{"formula": "cubic Na2WO4 (sodium tungsten oxide)", "sg": "Fd-3m, cubic", "xc": "PET-OMat-S (machine-learned potential)", "volume [Å³/atom]": 14.3, "experimental value": "volume = 13.59 Å³/atom (298 K, diffraction)"}
{"formula": "Ti4Mo4C5", "sg": "Cm", "xc": "DFT-PBE", "volume [Å³/atom]": 12.1}
{"formula": "SbVS4", "sg": "P63/mmc", "case": "no spin", "xc": "PBE+D3(BJ)", "volume [Å³/atom]": 19.1}
{"formula": "Tl2PdCl4", "sg": "P4/mmm", "xc": "DFT-PBE", "volume [Å³/atom]": 32.3, "experimental value": "volume = 31.39 Å³/atom (diffraction)"}
{"formula": "orthorhombic TiVSi4 (titanium vanadium silicide)", "sg": "F222, orthorhombic", "case": "under biaxial strain of -1% in the (100) plane", "xc": "DFT (r2SCAN)", "volume [Å³/atom]": 13.0}
{"formula": "tetragonal Ti2ZrSi2 (titanium zirconium silicide)", "sg": "I4/mmm, tetragonal", "xc": "DFT-PBEsol", "volume [Å³/atom]": 16.3}
{"formula": "orthorhombic TiSnS4 (titanium tin sulfide)", "sg": "Imma, orthorhombic", "xc": "MACE-MPA-0 (machine-learned potential)", "volume [Å³/atom]": 22.2}
{"formula": "hexagonal close-packed Zn", "case": "pressurized to 15 GPa", "xc": "SCAN", "volume [Å³/atom]": 12.2, "experimental value": "Zn (P63/mmc) at ambient pressure: volume = 15.21 Å³/atom (diffraction)"}